Computed values

1. rutile germania, +2.4% biaxial strain parallel to (001): rigid-ion Morse (force field) volume 9.7 Å³/atom; vs experimental value: unstrained GeO2 (P42/mnm): volume = 9.21 Å³/atom (diffraction)
2. NaLiMn2S4 (space group Pm, No. 6), -3% biaxial strain parallel to (001): MACE-MPA-0 (machine-learned potential) volume 21.1 Å³/atom